DFT results

- C22H2F10O2Se3 in P-1, #2: rVV10 ΔE_f -0.47 eV atom⁻¹
- antiperovskite Ba3SnO: PBEsol ΔE_f -1.46 eV atom⁻¹
- Ni3Zn2PtCu9 in Cm, #8: PBEsol ΔE_f -0.08 eV atom⁻¹
- ordered Ta0.5Nb0.5W2 in C2/m, #12: PBEsol ΔE_f -0.09 eV atom⁻¹
- MgZn3S2Se2 in R3m: HSE06 (remark: doubtful: it includes the strain energy of another functional's geometry) ΔE_f -1.01 eV atom⁻¹
- K2NiH4 in I4/mmm: PBEsol ΔE_f -0.20 eV atom⁻¹
- Sm2Cu2In in Cmmm, #65: PBEsol ΔE_f -0.29 eV atom⁻¹
- YAgAl in C2/m, #12: r2SCAN ΔE_f -0.46 eV atom⁻¹
- C15 ZrMn2 in Fd-3m: PET-OMat-S (machine-learned potential) ΔE_f -0.24 eV atom⁻¹ [experiment: ZrMn2 (P63/mmc): formation enthalpy = -66.6 kJ/mol (high-temperature drop calorimetry)]
- Cu2HgZrS2Te2 in C2: LDA (remark: doubtful: it includes the strain energy of another functional's geometry) ΔE_f -0.44 eV atom⁻¹
- Fe2Ni9As in P4/mmm, #123: PET-OMat-S (machine-learned potential) ΔE_f -0.10 eV atom⁻¹
- UPdSb in P63/mmc: r2SCAN ΔE_f -0.60 eV atom⁻¹
- Sc3PbO in Pm-3m, #221: LDA ΔE_f -1.65 eV atom⁻¹
- TaPt2Pd in Pmmn, #59: LAK (remark: doubtful: it includes the strain energy of another functional's geometry) ΔE_f -0.67 eV atom⁻¹
- Pd4AuNiSn4 in Pm, #6: LDA (remark: doubtful: it includes the strain energy of another functional's geometry) ΔE_f -0.37 eV atom⁻¹
- FeCo3Ni2 in Amm2, #38: LDA (remark: doubtful: it includes the strain energy of another functional's geometry) ΔE_f 0.02 eV atom⁻¹
- Rb3TaSeTe3 in Cm, #8, Cm-ordered, unlike-pair fraction 47%: PBEsol ΔE_f -0.81 eV atom⁻¹
- W3Nb in Cmcm: PET-OMat-S (machine-learned potential) ΔE_f -0.04 eV atom⁻¹
- Zr2CuAu3 in P4mm: PBEsol ΔE_f -0.51 eV atom⁻¹
- NaAgTlPO4 in I-4, #82: MACE-MPA-0 (machine-learned potential) ΔE_f -1.73 eV atom⁻¹
- VCr2GaB4 in Pmmm, #47: r2SCAN ΔE_f -0.44 eV atom⁻¹
- CF5NS2 in P-1, #2: r²SCAN+D3(BJ) ΔE_f -1.08 eV atom⁻¹
- IrNiSi in P4/nmm, #129: r2SCAN ΔE_f -0.50 eV atom⁻¹
- PdCo2Sn4 in C2/m, #12: r2SCAN ΔE_f -0.09 eV atom⁻¹